DFT results

crystal, symmetry, case, measured, functional, remark, result
PdSe₅, P2/m, -, -, LDA, -, electronic density of states near the Fermi level (within about 0.4 eV) 0.338 states/eV per atom
SnAuHf₄N₂, P6̄m2, -, -, PET-OMat-S (machine-learned potential), without LO-TO splitting, highest Γ-point phonon frequency 499 cm^-1
InB₂P₂Sb, P3m1, -, -, PET-MAD-S 1.6 (machine-learned potential), -, shear modulus (VRH average) 57.09 GPa; Hill-averaged Young's modulus 141.5 GPa; C11 158.7 GPa; C12 42.87 GPa; C13 48.34 GPa; C33 232.3 GPa
EuGe2-type barium disilicide, -, +1.2% strain applied along the [0001] axis, "unstrained BaSi2 (orthorhombic, BaSi2 type, Pnma): band gap 1.3 eV (300 K, indirect; one of two listed values)", HSE06, -, computed energy gap 0.0 eV
Fe₅Zr, F4̄3m, under 5 GPa pressure, -, HSE06, -, electronic density of states near the Fermi level (within about 0.2 eV) 0.178 states/eV per atom; spin polarization near the Fermi level 54.12 %; maximum site-projected spin moment 3.179 Bohr magnetons
RuGe, Pm3̄m, -, -, PET-OMat-S (machine-learned potential), -, cell volume per atom 14 Å^3/atom
CuAl7, Fm-3m, -, -, HSE06, -, electronic density of states near the Fermi level (within about 0.2 eV) 0.287 states/eV per atom
ordered PtSe₀.₅S₀.₅, Fmmm, -0.75% strain applied along the [100] axis, -, PBEsol, -, cell volume per atom 20 Å^3/atom
Cd5HgS4Se2, P-3m1, -, -, r²SCAN, doubtful, electronic density of states near the Fermi level (within about 0.4 eV) 0.185 states/eV per atom
Pb3MgSnS5, R3m, on the lattice of Pb3CdSnS5, -, HSE06, -, "average nearest-neighbor distance 2.885 Å; ⟨dNN⟩ (Mg site, 6-fold coordination) 2.744 Å"
Al₃Nb₂, P4/m, with the lattice vectors of Zr₂Al₃, -, optB88-vdW, -, electronic density of states near the Fermi level (within about 0.2 eV) 0.616 states/eV per atom
Al₂PdPt, Fm3̄m, -, -, PBEsol, -, cell volume per atom 14 Å^3/atom
AlPdTi, P6₃/mmc, "(0001) biaxial strain, ε = +2%", -, r2SCAN+SOC, -, cell volume per atom 16 Å^3/atom
SnLa₆SiC₂, Fm3̄m, -, -, LAK, -, cell volume per atom 29 Å^3/atom
Rb2Ba2BiSb, P-4m2, -, -, PBEsol, -, K0 19 GPa
CsNCO, R3m, -, -, vdW-DF2, -, frequency of the lowest Γ-point optical mode (negative values denote imaginary frequencies) 106.3 cm^-1
CaCu5-type Pt₅Sr, -, -, volume 18.35 Å³/atom (diffraction), vdW-DF-cx, -, cell volume per atom 18 Å^3/atom
RhAuS₂, R3̄m, -, -, PBEsol, -, cell volume per atom 18 Å^3/atom
Heusler AlCo₂Ti, Fm3̄m, "(001) biaxial strain, ε = +3.6%", -, PBEsol, without LO-TO splitting, highest Γ-point phonon frequency 372 cm^-1
CdPb₄Se₂Te₃, R3m, -, -, r²SCAN, without LO-TO splitting, highest Γ-point phonon frequency 142 cm^-1
Mo₃Ge, P4/mmm, -, "Mo3Ge (Pm-3n): band gap 0 eV (a metal, no gap)", WC, -, computed energy gap 0.0 eV
RhAsSe, P2₁3, under 10 GPa pressure, -, r²SCAN, -, frequency of the lowest Γ-point optical mode (negative values denote imaginary frequencies) 134.3 cm^-1
CrV₂Nb₃, P2/m, -, -, r²SCAN, -, cell volume per atom 15 Å^3/atom
PbLaAgSeTe2, Cmcm, -, -, HSE06, -, computed energy gap 1.6 eV